DFT results

| Crystal | Symmetry | System | experimental value | Method | Calculated bandgap energy [eV] |
|---|---|---|---|---|---|
| MnCoPd3Ni3 | P-4m2 | +2% uniaxial strain along [001] | - | MS2 | 0.0 |
| orthorhombic SiZrO4 | Cmmm, orthorhombic | - | SiZrO4 (I41/amd): band gap = 7.1 eV (estimate from synchrotron-excited luminescence spectra) | PBE0@PBE | 4.2 |